Calculated properties

compound; symmetry; method; remark; result; lab value
Li3Zn2SbO6; C2/m; r2SCAN; -; "dE_g/dP 36.0 meV/GPa; computed band-gap deformation potential dE_g/d ln V -4.02 eV; computed derivative of the smallest direct gap with respect to ln V -4.57 eV; bulk modulus (K) 112 GPa"; -
Y2Ag3AuAl4; No. 115; r2SCAN; -; "number of 3p electrons per aluminum atom in filled states 2.5; band center ε_3p − EF of occupied Al states -2.91 eV"; -
Sr2PdAl3; No. 166; r2SCAN; -; volume per atom 22.3 Å³ per atom; -
SrAgIn4; Cmcm; r2SCAN; -; product of resistivity and electron mean free path along the least favourable axis 24.3 ×10⁻¹⁶ Ω m²; -
AgPdSe4; P2/c; r2SCAN; -; "absorption cross section per unit volume of a small sphere in water from 400 to 700 nm 14 μm²/μm³; absorption cross section per unit volume of a small sphere in water from 700 to 1350 nm 6.2 μm²/μm³"; -
S; No. 154; r2SCAN+rVV10; -; average atomic basin volume of sulfur from Bader analysis 23.8 Å3; -
K7SrLu2B15O30; No. 155; r2SCAN; -; "number of 2p electrons per boron atom in filled states 1.1; B 2p-band center vs. VBM (occupied states) -4.66 eV; number of 2p electrons per oxygen atom in filled states 5.0; O 2p-band center vs. VBM (occupied states) -2.64 eV"; -
Ni2RhZn2; No. 12; r2SCAN; -; "number of 3d electrons per nickel atom in filled states 9.0; band center ε_3d − EF of occupied Ni states -1.66 eV; number of 4d electrons per rhodium atom in filled states 8.7; band center ε_4d − EF of occupied Rh states -2.60 eV; number of 3d electrons per zinc atom in filled states 10; band center ε_3d − EF of occupied Zn states -7.43 eV"; -
PdS2; C2/m; r2SCAN+rVV10; -; volume per atom 18.8 Å³ per atom; PdS2 (Pbca): volume = 18.99 Å³/atom (diffraction)
Li2GdHoF8; No. 82; r2SCAN; 4f levels left out; "hull distance 2 meV per atom; theoretical density 5.62 g/cm3; total magnetization excluding the 4f moments of holmium 7 μB per formula unit"; -
Na2InGa3I6; No. 12; r2SCAN+rVV10; -; "number of 5p electrons per iodine atom in filled states 5.3; I 5p-band center vs. VBM (occupied states) -2.76 eV"; -
CsTlPu2Cl8; No. 10; r2SCAN+rVV10; -; magnetic moment per atom 0.00 μB/atom; -
MnIr2Al4; R-3m; r2SCAN; metallic, and in good metals electrons carry most of the heat; "ratio of bulk modulus to shear modulus 1.96; longitudinal speed of sound 5.70 km s⁻¹; shear-wave speed cs 3.14 km s⁻¹; mean sound speed 3.50 km s⁻¹; Debye temperature 424 K; minimal lattice thermal conductivity (k_min) 1.1 W/(m·K)"; -
Sr2Ni2Sn2N; C2/m; r2SCAN; metallic, and in good metals electrons carry most of the heat; "ratio of bulk modulus to shear modulus 2.07; longitudinal speed of sound 3.67 km s⁻¹; shear-wave speed cs 1.99 km s⁻¹; mean sound speed 2.22 km s⁻¹; Debye temperature 237 K; minimal lattice thermal conductivity (k_min) 0.55 W/(m·K)"; -
C14H12N2O3; No. 9; r2SCAN+rVV10 shifted to the HSE06 gap; -; "refractive index for 589 nm light polarised at an angle of 21° to the a-axis 1.58; refractive index n along [010] at λ = 589 nm 2.03; refractive index (589 nm, 23° from c) 2.99"; -
Rh3PdPt4; No. 139; r2SCAN; -; "real part of the dielectric function at 633 nm -25; imaginary part of the relative permittivity at 633 nm 26"; -